According to r2SCAN+D3(BJ)-ATM, In$_3$BiTa$_4$O$_{16}$ (space group P1, no. 1) (remark: doubtful) has a hole mass (harmonic mean over directions) of 3.692 m_e.
According to DFT-LDA, Be$_4$S$_3$O (space group P-43m, no. 215) (lattice fixed to that of Be$_4$Se$_3$O) has a static permittivity of 12.6.
According to SevenNet-0 (machine-learned potential), Cd$_2$Zn$_2$TeS$_3$ (space group Cm, no. 8) has a lowest optical phonon at the zone centre (negative if imaginary) of 38.89 cm⁻¹.
Experimentally, InBO3 (R-3c) has a bulk modulus of 158 GPa (synchrotron powder XRD in a diamond anvil cell at room temperature). At the GGA-PBEsol level, calcite-type indium borate shows a bulk modulus of 166 GPa.
At the PET-OMAD-S (machine-learned potential) level, Li$_2$AlGaSe$_4$ (space group I-4, no. 82) shows a volume of 22.9 Å³ per atom.
According to PET-MAD-S 1.6 (machine-learned potential), Ta$_2$W$_3$Mo$_2$ (space group R-3m, no. 166) has a bulk modulus of 200 GPa.
At the r2SCAN+rVV10 level, GeAs$_2$S$_4$ (space group R-3m, no. 166) shows a lowest optical phonon at the zone centre (negative if imaginary) of -94.89 cm⁻¹.
When InAs (F-43m) is measured, the shear modulus is 28 GPa and the Young's modulus is 74 GPa. According to PET-OMAD-S (machine-learned potential), 2H-indium arsenide has a shear modulus (Hill average) of 24.30 GPa, a Young's modulus (Hill average) of 63.14 GPa, an elastic constant C11 of 86.48 GPa, an elastic constant C12 of 40.02 GPa, an elastic constant C13 of 29.88 GPa and an elastic constant C33 of 98.70 GPa.
At the GGA-PBEsol level, Si3Ge2Sn (space group I-4m2) (-3.6% uniaxial strain along [001]) shows a volume of 22.6 Å³ per atom.
At the MS0 level, hafnium ditelluride (space group P6$_3$mc, no. 186) (biaxially strained by +2% in the (0001) plane, cell otherwise fixed) shows a density of states within about 0.2 eV of the Fermi level of 0.186 states/eV per atom.
At the GGA-PBEsol level, YTiAg$_4$ (space group Cmmm, no. 65) shows a resistivity times mean free path, ρλ (mean over directions) of 23.60 10⁻¹⁶ Ω m², a Poisson's ratio (Hill average) of 0.380, a longitudinal speed of sound in a polycrystal of 4.081 km/s, a transverse speed of sound in a polycrystal of 1.795 km/s and an elastic Debye temperature of 228.3 K.
According to EAM (force field), Ti$_2$TaMo$_3$ (space group Cmmm, no. 65) (-1% axial strain in the [100] direction) has an energy relative to the unstrained cell of 1.223 meV/atom and a uniaxial stress, positive in tension of -2.373 GPa.